DFT results

According to MACE-MPA-0 (machine-learned potential), K2PbI4 (space group C2/m) has a shear modulus (Hill average) of 5.61 GPa, a Young's modulus (Hill average) of 14.49 GPa, a Poisson's ratio (Hill average) of 0.292, a longitudinal speed of sound in a polycrystal of 2.163 km/s, a transverse speed of sound in a polycrystal of 1.172 km/s and an elastic Debye temperature of 108.6 K.
At the DFT-HSE06 level, CuScS2 (space group I-42d) (+1.12% shear strain between [001] and [110]) shows a computed smallest direct gap of 2.452 eV. In experiments on unstrained CuScS2 (P3m1), the smallest direct gap is 2.3 eV (optical absorption).